crystal; symmetry; case; method; remark; highest zone-center phonon frequency [cm⁻¹]; measured
MnFeGa₂; Fm3̄m, #225; with the lattice vectors of MnFeAl₂; PBEsol; without LO-TO splitting; 266; -
In₆P₃AsSb₂; P3m1, #156; -1.5% [11̄00] uniaxial strain, lateral dimensions fixed; PET-OMat-S (machine-learned potential); without LO-TO splitting; 300; -
Cd₃HgSTe₃; P3m1, #156; -; PBEsol; without LO-TO splitting; 263; -
Ba₂LaBiO₆; C2/m, #12; under uniaxial strain of -3% in the [010] direction; PBEsol; without LO-TO splitting; 642; -
MgYScPt₂; I4̄m2, #119; ε_biax = +1.5% in the (001) plane, all other strains zero; PET-OMat-S (machine-learned potential); without LO-TO splitting; 319; -
Sr₂Au₃Ge; R3̄m, #166; ε_biax = +1.5% in the (0001) plane, all other strains zero; r2SCAN; without LO-TO splitting; 134; -
Ag₂ZnSiTe₄; I4̄, #82; -; PBEsol; without LO-TO splitting; 331; -
HfZrTiSe₆; P312, #149; under 0.5 GPa pressure; rVV10; without LO-TO splitting; 242; -
TaNbCo4Al6; I4/mmm; -; PBEsol; without LO-TO splitting; 394; -
Pb₃Sn₃S₄Se₂; P3m1, #156; -; PET-OMat-S (machine-learned potential); without LO-TO splitting; 220; -
ZnMoO₄; I4₁/a, #88; under 8 GPa pressure; r2SCAN; without LO-TO splitting; 877; ZnMoO4 (P2/c) at ambient pressure: highest zone-centre phonon 878 cm⁻¹ (powder, FT-Raman)
Nb₃Au; Pm3̄n, #223; ε_biax = +1% in the (110) plane, all other strains zero; PBEsol; without LO-TO splitting; 223; -